Calculated properties

strained cells' stresses (r2SCAN) predicts that Sr2GaGeP in P21/m has a longitudinal elastic modulus (AMSET input) of 76 GPa.
r2SCAN gives Ti6Al2C in Fm-3m a net magnetic moment μ of 0.3 μ_B/atom.
r2SCAN+rVV10 gives BeCdSn2Sb4 in I-42m a κ-weighted median phonon MFP (r2SCAN, BTE, 300 K) of 330.7 nm, a four-phonon scattering rate of heat-carrying phonons normalized to their total rate at room temperature (Boltzmann equation, r2SCAN functional) of 14.0 % and a ΔκL/κL from natural to isotopically pure composition (r2SCAN+vdW, 300 K) of 1.8 %.
In experiments on Fe4N (Pm-3m), the bulk modulus is 144.4 GPa (cubic, powder, 300 K, synchrotron XRD in diamond anvil cell). r2SCAN gives gamma′-tetrairon nitride in Pm-3m a compression modulus of 203 GPa.
r2SCAN with the gap of HSE06, with independent particles predicts that SrCuScS3 in Cmcm has a max. principal RI (λ = 1310 nm) of 2.62.
a Pourbaix diagram (r2SCAN, with tabulated energies of ions and oxides) gives NaI3O8 in P-4 (pH: 7) a ΔG_pbx (pH 7, 1.23 V) of 0.15 eV/atom, a fraction of non-O, non-H atoms dissolved or released as gas at pH 7 and 1.23 V of 100 % and a Pilling–Bedworth ratio for the O-containing solids formed at pH 7 and 1.23 V of 0.0.
r2SCAN gives D019 Fe3Sn in P63/mmc a density of 8.39 g cm⁻³, an E_hull (compound itself excluded from the hull) of 64 meV atom⁻¹, a cohesive energy (E_coh) of 4.25 eV/atom and a DOS at EF of 0.56 per eV per atom.
r2SCAN predicts that BaNb4O5F in P4/mmm has an atomic volume of 13 Å^3/atom.
r2SCAN gives ilmenite zinc metastannate a ΔEf of -1.7 eV/atom.
In the lab, Mn4Ta2O9 (P-3c1) shows a density of 6.81 g/cm³ (hexagonal, Mn4Nb2O9 type, X-ray density). r2SCAN predicts that Mn4Ta2O9 in P-3c1 has a density of 6.93 g cm⁻³, an E_hull (compound itself excluded from the hull) of -9 meV atom⁻¹ and a cohesive energy (E_coh) of 6.14 eV/atom.
PBEsol predicts that a (11-23)-oriented Cu2HfGa surface in P63/mmc has a γ_surf of 2.1 J m⁻².
r2SCAN predicts that MgNiF6 in R-3 has a r2SCAN-calculated ε_inf of 2.98.
r2SCAN+U predicts that Cu6CrO8 in Fm-3m has a compression modulus of 155 GPa.
HSE06 predicts that Ag3TaS4 in P-43m has an atomic volume of 29 Å^3/atom.
Meep, on r2SCAN predicts that Fe5Co in Cmmm has a contrast for dense lines and spaces on the mask of 93.9 % and a mask-induced best-focus difference between two pitches of 15.9 nm.
HSE06 predicts that CaU2O6 in Immm has a computed energy gap of 2.6 eV.
r2SCAN predicts that BiPdSbO6 in P312 has a density of 7.45 g cm⁻³, an E_hull (compound itself excluded from the hull) of -3 meV atom⁻¹ and a cohesive energy (E_coh) of 4.02 eV/atom.
r2SCAN gives RbAgO in I4/mmm a ΔEf of -0.9 eV/atom.
r2SCAN+rVV10 predicts that the (011) face of strontium zinc oxide (SrZnO2) in Pnma has a γ_surf of 1.4 J m⁻².
r2SCAN+U predicts that CoO2 in C2/m has a compression modulus of 130 GPa.
r2SCAN+rVV10 gives LaNi2GeSb in P4/nmm a modulus of elasticity in shear of 47 GPa and an elastic modulus (E) of 124 GPa.
r2SCAN with the gap of HSE06, with independent particles predicts that gadolinium aluminate perovskite has an extinction coefficient k of the film at 193 nm of 0.00 and an index of refraction of the film at 193 nm of 2.26.
r2SCAN gives a (120)-oriented Nb3C surface in Pmmn a γ_surf of 2.7 J m⁻².
r2SCAN+U gives monoclinic magnesium tungstate a Debye velocity vD of 3.53 km s⁻¹, a maximum speed of sound in any direction of 6.93 km s⁻¹, a minimum acoustic velocity v_min over all propagation directions of 2.28 km s⁻¹, an acoustic impedance Z (polycrystal) of 41.0 MRayl and a Cahill–Watson–Pohl κL,min at room temperature of 1.18 W/m-K.